First-principles data

According to PET-OMat-S (machine-learned potential), rock-salt PbSe (space group Fm-3m) (+4.5% uniaxial strain along [001]) has an E$_{strained}$ − E$_{unstrained}$ of 16.26 meV/atom and an applied uniaxial stress (σ > 0 for tension) of 3.561 GPa. According to DFT-PBEsol, B4As3N (space group P-43m) has a longitudinal wave speed c$_{L}$ in a polycrystal of 8.461 km/s, a polycrystalline shear wave velocity of 5.377 km/s and an elastic-constant Debye temperature T$_{D}$ of 781.7 K. According to DFT (r2SCAN), LaZn (space group Pm$\bar{3}$m) has a density of states N(E) averaged over approximately E$_{F}$ ± 0.2 eV of 0.944 states/eV per atom, an avg. Fermi velocity v$_{F}$ of 4.519 10⁵ m/s, an intraband plasma frequency ω$_{p}$ (isotropic average) of 5.101 eV and an orientation-averaged ρλ product of 11.18 10⁻¹⁶ Ω m². At the DFT (LDA) level, yttrium hypocarbide (Y$_{2}$C) (space group R$\bar{3}$m) shows a volume of 21.6 Å³ per atom. When it is measured, the volume is 22.71 Å³/atom (diffraction). According to PBE+D3, alpha-quartz SiO2 (space group P3121) (+1.5% biaxial strain in the (0001) plane) has an E$_{strained}$ − E$_{unstrained}$ of 1.707 meV/atom and an average in-plane normal stress (+ tensile, − compressive) of 1.429 GPa. According to DFT-PBE, TaMoN2 (space group Imm2) has a density of states N(E) averaged over approximately E$_{F}$ ± 0.2 eV of 0.341 states/eV per atom and an avg. Fermi velocity v$_{F}$ of 5.032 10⁵ m/s. At the WC level, L21 HfNi$_{2}$Sn shows a computed E$_{gap}$ of 0.00 eV. As measured, HfNi2Sn (Fm-3m) has a band gap of 0 eV (Heusler, a metal, no gap). At the DFT-PBEsol level, LiZnN (space group F-43m) shows a VRH Poisson's ratio of 0.204, a longitudinal wave speed c$_{L}$ in a polycrystal of 7.082 km/s, a polycrystalline shear wave velocity of 4.317 km/s and an elastic-constant Debye temperature T$_{D}$ of 670.3 K. At the DFT-PBEsol level, calcium carbodiimide (CaCN$_{2}$) (space group R$\bar{3}$m) shows a volume of 14.3 Å³ per atom. In experiments on CaCN2 (R-3m), the volume is 14.54 Å³/atom (diffraction). According to WC, c-boron monophosphide (+1.5% biaxial strain parallel to (001)) has an E$_{strained}$ − E$_{unstrained}$ of 6.058 meV/atom and an average in-plane normal stress (+ tensile, − compressive) of 5.346 GPa. According to LDA (VWN), hcp elemental cadmium (space group P6$_{3}$/mmc) has a (ρλ)_ab of 12.34 10⁻¹⁶ Ω m² and an out-of-plane (c-axis) ρλ product of 10.89 10⁻¹⁶ Ω m². At the DFT-PBE level, K3LiI4 (space group Pm-3m) shows a B$_{0}$ of 12 GPa. According to DFT (r2SCAN), MoTaW$_{2}$ (space group P4/mmm) has an elastic stiffness c13 of 175.8 GPa, an elastic stiffness c33 of 483.8 GPa, an elastic stiffness c44 of 110.0 GPa, an intraband plasma frequency ω$_{p}$ (isotropic average) of 6.812 eV, an ab-plane unscreened plasma frequency of 6.757 eV and a Drude ħω_p (c-axis component) of 6.921 eV. At the DFT-PBEsol level, InB$_{3}$N$_{4}$ (space group P$\bar{4}$3m) shows a volume of 8.0 Å³ per atom. At the DFT-PBEsol level, B20 PtAl (space group P213) (at 7.5 GPa) shows a unit-cell edge length a of 4.813 Å, a calculated density of 13.23 g cm⁻³, a mean nearest-neighbour distance of 2.570 Å, a minimum first-shell coordination distance d$_{min}$ of Pt of 2.570 Å, a longest Pt bond length in the first coordination shell of 2.582 Å and a volume strain ε$_{V}$ of -3.353 %. When PtAl (P213) at ambient pressure is measured, the density is 12.8 g/cm³ (X-ray). When PtAl (cubic chiral B20 (FeSi type), P213) at ambient pressure is measured, a = 4.864 Å (300 K, powder XRD). At the DFT-PBE level, rock-salt ScN (space group Fm-3m) shows a volume of 11.4 Å³ per atom. As measured, it has a volume of 10.94 Å³/atom (diffraction). At the DFT-PBE level, zinc-blende indium monophosphide (space group F$\bar{4}$3m) shows a harmonic mean of the directional hole effective masses of 0.094 m_0. Experiment gives it a hole mass of 0.64 m_e. According to DFT-PBEsol, hexagonal niobium diboride (-1% uniaxial strain parallel to [0001]) has a volume of 9.1 Å³ per atom. At the PET-OMAD-S (machine-learned potential) level, zinc telluride (ZnTe) (space group F$\bar{4}$3m) shows a VRH Poisson's ratio of 0.294, a longitudinal wave speed c$_{L}$ in a polycrystal of 3.749 km/s, a polycrystalline shear wave velocity of 2.025 km/s and an elastic-constant Debye temperature T$_{D}$ of 221.5 K. In the lab, it shows a Poisson's ratio of 0.3 (isotropic average of measured elastic constants), a longitudinal speed of sound of 3.8 km/s (298 K) and a Debye temperature of 223 K. At the DFT-PBEsol level, C15 Rh$_{2}$La (space group Fd$\bar{3}$m) shows a calculated density of 10.52 g cm⁻³, a mean nearest-neighbour distance of 2.834 Å, a unit-cell edge length a of 7.579 Å and a Rh-site bond length averaged over the 6 nearest neighbours of 2.680 Å. Measurements on it find a = 7.647 Å (diffraction). At the MACE-MPA-0 (machine-learned potential) level, TiTaN$_{2}$ (space group P$\bar{3}$m1) shows a lowest q = 0 optical phonon frequency ν$_{opt}$ (minus sign if imaginary) of 138.7 cm-1. According to DFT (r2SCAN), hcp Hf (space group P63/mmc) has a volume of 22.4 Å³ per atom. Experiment gives it a volume of 22.38 Å³/atom (diffraction). According to PET-OMAD-S (machine-learned potential), TiWRuC (space group P$\bar{6}$m2) has a volume of 12.4 Å³ per atom. At the PBEsol+D3(BJ) level, AlBAs$_{2}$ (space group R3m) (+0.8% biaxial strain parallel to (0001)) shows a computed minimum direct band gap of 0.568 eV. According to rev-vdW-DF2, BN (space group P-6m2) has a lowest q = 0 optical phonon frequency ν$_{opt}$ (minus sign if imaginary) of 50.86 cm-1 and a lattice contribution to the c-axis thermal conductivity at 300 K of 5.870 W/(m·K). In experiments on BN (hexagonal (α-BN), P63/mmc), the thermal conductivity is 2.9 W/(m K) (along c). At the PET-OMAD-S (machine-learned potential) level, TaW2 (space group I4/mmm) shows a volume of 16.3 Å³ per atom. At the DFT (r2SCAN) level, β-LiAl (space group Fd-3m) (-1.5% uniaxial strain along [111]) shows an electron-phonon resistivity at 300 K of 34.9 μΩ cm. As measured, unstrained LiAl (Fd-3m) has a resistivity of 21 μΩ cm (295 K). According to DFT-PBEsol, rutile MgF2 (space group P42/mnm) (-2% uniaxial strain along [001]) has a harmonic mean of the directional hole effective masses of 2.918 m_0, an E$_{strained}$ − E$_{unstrained}$ of 2.789 meV/atom and an applied uniaxial stress (σ > 0 for tension) of -3.354 GPa. According to DFT-PBE, AlB2-type MgB2 (space group P6/mmm) (+1.6% uniaxial strain along [0001]) has a volume of 9.7 Å³ per atom. In experiments on unstrained MgB2 (P6/mmm), the volume is 9.68 Å³/atom (diffraction). At the DFT-PBE level, zinc-blende gallium monophosphide shows a harmonic mean of the directional hole effective masses of 0.190 m_0. As measured, it has a hole mass of 0.5 m_e (298 K). At the SevenNet-0 (machine-learned potential) level, PdIn (space group Pm-3m) (remark: without LO-TO splitting) shows a highest optical phonon frequency at Γ of 111 cm-1. At the hybrid DFT (HSE06) level, δ-HAlO$_{2}$ (space group Pmn2$_{1}$) (-1.5% biaxial strain parallel to (001)) shows a computed minimum direct band gap of 8.312 eV.